DFT results

With DFT (r2SCAN), we obtain for YPd8Zn2 (C2/m) a density of states at the Fermi level of 0.31 per eV per atom.

With DFT (r2SCAN), we obtain for Ba3Zn5In2O11 (F-43m) an incompressibility of 113 GPa.

With DFT (r2SCAN), we obtain for trigonal silver fulminate (AgCNO) (R-3) a mean atomic volume of 16.6 Å^3/atom. Measurements on it find a volume of 16.27 Å³/atom (diffraction).

Calculations on C4H14Cl2N2O6Zn (C2/c) with r2SCAN+rVV10 yield a number of electrons in occupied 2p states per N atom of 3.8, a N 2p-band center vs. VBM (occupied states) of -6.69 eV, a number of electrons in occupied 1s states per H atom of 0.5, a H 1s-band center vs. VBM (occupied states) of -5.96 eV, a number of electrons in occupied 3d states per Zn atom of 10 and a Zn 3d-band center vs. VBM (occupied states) of -4.19 eV.

Calculations on CoHPO4·H2O (R-3) with r2SCAN+U yield a θCW of -7.0 K.

Calculations on La2RhSi2 (C2/m) with DFT (r2SCAN) yield a ⟨ε2^inter⟩ (800–2500 nm) of 28.

With DFT (r2SCAN), we obtain for V6CrNi (Cmmm) a hyperbolic spectral bandwidth Δ(ħω) of 0.00 eV and a ⟨ε2^inter⟩ (800–2500 nm) of 72.

Calculations on InSbSe4 (P2/m) with r2SCAN+rVV10 yield a number of electrons in occupied 5s states per In atom of 1.0, a barycentre of the filled part of the In 5s band referenced to the Fermi energy of -5.85 eV, a number of electrons in occupied 5p states per In atom of 1.7, a number of electrons in occupied 5s states per Sb atom of 1.5, a barycentre of the filled part of the Sb 5s band referenced to the Fermi energy of -9.84 eV and a number of electrons in occupied 5p states per Sb atom of 2.6.

With r2SCAN+rVV10, we obtain for C16H18O3 (P21) a 11 component of the elastic stiffness tensor in Voigt notation of 22.7 GPa, a 12 component of the elastic stiffness tensor in Voigt notation of 11.4 GPa, a 13 component of the elastic stiffness tensor in Voigt notation of 13.9 GPa, a 22 component of the elastic stiffness tensor in Voigt notation of 21.5 GPa, a 23 component of the elastic stiffness tensor in Voigt notation of 8.8 GPa and a 33 component of the elastic stiffness tensor in Voigt notation of 24.9 GPa.

With DFT (r2SCAN), we obtain for Mo2Rh6Pt (C2/m) a product of resistivity and electron mean free path along the least favourable axis of 12.7 ×10⁻¹⁶ Ω m².

With hybrid DFT (HSE06), we obtain for K3CaHg2F9 (P-3m1) a calculated lowest direct bandgap of 3.96 eV, a calculated Eg^SOC of 3.83 eV and a calculated min. direct gap (incl. SOC) of 3.83 eV.

Calculations on rubidium orthosilicate (C2/c) with DFT (r2SCAN) yield a calculated band gap of 3.23 eV.

Calculations on C12H24B2F8Na5NdO21 (R32) with r2SCAN+rVV10 yield an E_f of -1.43 eV atom⁻¹.

Calculations on Sr2PtCuIn4 (Amm2) with DFT (r2SCAN) (remark: metallic, and in good metals electrons carry most of the heat) yield a B/G of 1.83, a longitudinal acoustic velocity of 3.44 km/s, a vt of 1.93 km/s, a mean sound velocity vm of 2.15 km/s, a θD of 220 K and a minimum lattice thermal conductivity of 0.48 W/m-K.

With DFT (r2SCAN), we obtain for the 119Sn Mössbauer spectrum of Mg2SnF6 (P-31m) a δIS (Sn, rel. to CaSnO3 or SnO2) of 4.66 mm/s, a nuclear quadrupole splitting of Sn of 0.17 mm/s, a principal EFG component Vzz at the Sn site of -2.05 ×10²¹ V/m² and an asymmetry parameter η of the Sn EFG tensor of 0.00.

With r2SCAN+rVV10 shifted to the HSE06 gap, we obtain for Na3TaSe3S (R3m) a no(589 nm) of 1.86 and a refractive index nc at 589 nm of 1.82.

Calculations on CaMg7 (Fm-3m) with DFT (r2SCAN) yield a mean Ca Bader volume of 16.2 Å^3 and a mean Mg Bader volume of 26.4 Å^3.

Calculations on Y3Ru (Pnma) with DFT (r2SCAN) yield a principal EFG component Vzz at the Ru site of 6.02 ×10²¹ V/m², an asymmetry parameter η of the Ru EFG tensor of 0.21, an abs(CQ) for Ru of 66.9 MHz and a position of the highest-frequency peak in the ruthenium NQR spectrum of 19.9 MHz.

With DFT (r2SCAN), we obtain for Cu2Ga (P-62m) a 11 component of the elastic stiffness tensor in Voigt notation of 232 GPa, a 12 component of the elastic stiffness tensor in Voigt notation of 111 GPa, a 13 component of the elastic stiffness tensor in Voigt notation of 83.5 GPa, a 33 component of the elastic stiffness tensor in Voigt notation of 226 GPa and a 44 component of the elastic stiffness tensor in Voigt notation of 33.3 GPa.

With DFT (r2SCAN), we obtain for SrAuGe (Pmmm) a reflectance at 450 nm of 37 %, a reflectance at 550 nm of 51 %, a reflectance at 633 nm of 47 % and a reflectance at 650 nm of 47 %.

With DFT (r2SCAN), we obtain for Mg2AgIn (P4/mmm) a real part of the dielectric function at 633 nm of -25 and an Im(ε) at 633 nm of 20.

Calculations on Y2SbO2 (I4/mmm) with DFT (r2SCAN) yield a DOS at the Fermi level (SOC included) of 0.13 per eV per atom.

With DFT (r2SCAN), we obtain for KHClF (Ima2) a dNN(H–F) of 1.00 Å, a dNN(H–Cl) of 1.80 Å and a dNN(K–F) of 2.90 Å.

With DFT (r2SCAN), we obtain for Na2Ca3PaS6 (C2/m) a splitting between the top valence band and the next same-spin band of 2.23 eV and an absolute energy difference between the majority- and minority-spin VBMs of 2.17 eV.

With r2SCAN+rVV10, we obtain for AlI2Cl (Cm) a mean atomic volume of 36.7 Å^3/atom.

With DFT (r2SCAN), we obtain for Ti4PdCu (P4/mmm) an E_f of -0.28 eV atom⁻¹.

With r2SCAN+rVV10, we obtain for BaSrMgAsP (Cmc21) a principal EFG component Vzz at the As site of -7.21 ×10²¹ V/m², an asymmetry parameter η of the As EFG tensor of 0.80, an abs(CQ) for As of 54.2 MHz, a position of the highest-frequency peak in the arsenic NQR spectrum of 29.9 MHz, a principal EFG component Vzz at the P site of -2.30 ×10²¹ V/m² and an asymmetry parameter η of the P EFG tensor of 0.22.

Calculations on Cu2Au3 (I4/mmm) with DFT (r2SCAN) yield a ⟨ε2^inter⟩ (800–2500 nm) of 10.

Calculations on V3MoB4 (Pmm2) with DFT (r2SCAN) yield a principal EFG component Vzz at the Mo site of 2.46 ×10²¹ V/m², an asymmetry parameter η of the Mo EFG tensor of 0.37, an abs(CQ) for Mo of 1.31 MHz and a position of the highest-frequency peak in the molybdenum NQR spectrum of 0.382 MHz.

Calculations on La2Au3Si (Fmmm) with DFT (r2SCAN) yield an incompressibility of 88 GPa.

Calculations on Ba2ZnPtO6 (Fm-3m) with DFT (r2SCAN) yield a Pt-site μ_spin magnitude (incl. SOC) of 0.48 Bohr magnetons, an O-site μ_spin magnitude (incl. SOC) of 0.16 Bohr magnetons and a net spin magnetic moment including spin–orbit interaction of 1.68 μB per formula unit.

With r2SCAN+rVV10, we obtain for Na3Eu3GaSb4 (P63mc) a local magnetic moment on Eu of 6.90 Bohr magnetons.